At the AM05 level, NaCl-type tin(II) selenide shows a bulk modulus B0 of 54 GPa. In the lab, SnSe (alpha-SnSe, GeS type, orthorhombic Pnma) shows a bulk modulus of 31.1 GPa (synchrotron powder XRD in DAC). At the PBEsol level, Nb2Ge in P-3m1 shows a bulk modulus B0 of 160 GPa. At the PBE+D3(BJ) level, MgZnCl4 in P2/m shows a bulk modulus B0 of 24 GPa. At the PBE level, Zr3Sn3N8 in Imm2 shows a bulk modulus B0 of 176 GPa. At the SevenNet-l3i5 (machine-learned potential) level, C1 Nb2 O2 Ta1 in Cm shows a bulk modulus B0 of 197 GPa. At the PET-OMAD-S (machine-learned potential) level, TiNbGe2Si2 in F222 shows a bulk modulus B0 of 140 GPa. According to SevenNet-l3i5 (machine-learned potential), Bi1 Ga4 Sb3 in P-4m2 has a bulk modulus B0 of 24 GPa. According to MS2, Mo1 Nb1 in Pm-3m has a bulk modulus B0 of 226 GPa. At the r2SCAN level, SrAs2O6 in P-31m shows a bulk modulus B0 of 128 GPa. At the PET-OMat-S (machine-learned potential) level, Co1 Nb1 Ru1 Ti1 in P4mm shows a bulk modulus B0 of 186 GPa. According to MACE-MPA-0 (machine-learned potential), Ca1 O8 Pb1 Pt6 in Pm-3 has a bulk modulus B0 of 185 GPa. At the GFN1-xTB (tight binding) level, ordered Ga0.8In0.2P0.6As0.4 in Cm shows a bulk modulus B0 of 67 GPa. At the SevenNet-l3i5 (machine-learned potential) level, caesium bismuthide (Cs3Bi) in Fm-3m (on the lattice of Rb3Bi) shows a bulk modulus B0 of 13 GPa. According to GFN1-xTB (tight binding), ordered GaP0.8As0.2 in Imm2 has a bulk modulus B0 of 67 GPa. According to PET-OMAD-S (machine-learned potential), Mg3 Sb1 in Pm-3m has a bulk modulus B0 of 46 GPa. At the PBE+U level, cubic lead titanium oxide shows a bulk modulus B0 of 172 GPa. In experiments on PbTiO3 (P4mm), the bulk modulus is 81.56 GPa. At the PBEsol level, ZrSn3Te8 in R-3m shows a bulk modulus B0 of 30 GPa. At the PBE+D4 level, ordered In0.5Ga0.5Sb in P3m1 shows a bulk modulus B0 of 46 GPa. According to PET-MAD-S 1.6 (machine-learned potential), Al2 Ga3 In1 N6 in P3m1 has a bulk modulus B0 of 182 GPa. According to MACE-MPA-0 (machine-learned potential), Ca2 Mn1 O6 Ti1 in P4/mmm (remark: not the ground state) has a bulk modulus B0 of 168 GPa. At the PET-OMat-S (machine-learned potential) level, Au3Al2GaS6 in Cm shows a bulk modulus B0 of 35 GPa. At the PET-OMAD-S (machine-learned potential) level, ordered Y3Sc0.5Ga0.5N4 in C2/m shows a bulk modulus B0 of 167 GPa. According to rigid-ion Morse (force field), Ba2SrSn3O9 in Cmmm has a bulk modulus B0 of 154 GPa. At the r2SCAN level, 6R-calcium digermanide in R-3m shows a bulk modulus B0 of 57 GPa. According to PBE, fcc Fe in Fm-3m (remark: not the ground state) has a bulk modulus B0 of 212 GPa. Measurements on Fe (Fm-3m) find a bulk modulus of 127 GPa (fcc, zero-pressure term of linear pressure fit, synchrotron X-ray diffraction). At the MACE-MPA-0 (machine-learned potential) level, MnFePtPd in Pmmm (remark: not the ground state) shows a bulk modulus B0 of 179 GPa. At the PBEsol level, Na2 Nb1 O6 V1 in Fm-3m shows a bulk modulus B0 of 195 GPa. According to PBEsol, ordered AlP0.5As0.5 in R-3m has a bulk modulus B0 of 99 GPa. According to PET-MAD-S 1.6 (machine-learned potential), Cd2 Mg1 Se1 Te2 in P3m1 has a bulk modulus B0 of 40 GPa. According to PBE, In1 N3 Sc2 in Immm (on the lattice of YSc2N3) has a bulk modulus B0 of 149 GPa. At the PET-MAD-S 1.6 (machine-learned potential) level, Ag1 Cu5 Sn2 in Pm shows a bulk modulus B0 of 107 GPa. At the MACE-MPA-0 (machine-learned potential) level, Hf2 Nb1 O8 Sc1 in Cmm2 shows a bulk modulus B0 of 192 GPa.